DFT results

Task: estimate the PBEsol result for FeNSmTi2 in P4/mmm, tetragonal (under 3 GPa).
Answer: lattice parameter a 3.988 Å, c-axis lattice parameter 4.737 Å, volumetric mass density 6.962 g/cc and mean NN distance 2.234 Å

Task: estimate the DD-r2SCANH result for AgCl6Cs2Sc in Fm-3m, cubic.
Answer: computed direct band gap 6.541 eV

Q: What does TASK give for AgCd2GaS4 in Pmn21, orthorhombic (under biaxial strain of -3% in the (001) plane)?
A: The directionally averaged hole effective mass (harmonic mean) is 0.683 m_e.

Q: What does PBEsol give for AlCo3Ni3Ru in R3m, rhombohedral?
A: The volume per atom is 11 A^3/atom.

Q: What does HSE06 give for Fe3PtNi2 in P3m1?
A: The magnetic moment is 1.8 μB/atom.

Q: What does vdW-DF-cx give for Ba3CoLa6Ru2 in P-31m, trigonal?
A: The density of states N(E) averaged over approximately EF ± 0.4 eV is 0.976 states/eV per atom.

Q: What does PET-OMat-S (machine-learned potential) give for Li3O4V in I4/mmm, tetragonal?
A: The volume per atom is 8 A^3/atom.
In experiments on Li3O4V (Pmn21), the volume is 10.65 Å³/atom (diffraction).

Q: What does SevenNet-0 (machine-learned potential) give for Nb15Co in Cmmm?
A: The lowest q = 0 optical phonon frequency ν_opt (minus sign if imaginary) is 49.40 cm⁻¹.

Task: estimate the rev-vdW-DF2 result for AlTe3 in Cmcm, orthorhombic.
Answer: formation enthalpy 0.0 eV per atom

Task: estimate the r2SCAN result for CaNbO6RaSc in F-43m, cubic (remark: doubtful).
Answer: CBM effective mass 0.67 m_e

Task: estimate the TASK result for HfZrTiSe6 in P312 (+0.5% biaxial strain in the (0001) plane).
Answer: computed band gap Eg 0.7 eV

Task: estimate the HSE06 result for Ag2FeLa4 in C2/m, monoclinic (under 6 GPa) (remark: doubtful: it relaxed to a cell whose proportions differ from the given one's by over 8%).
Answer: density of states N(E) averaged over approximately EF ± 0.2 eV 0.628 states/eV per atom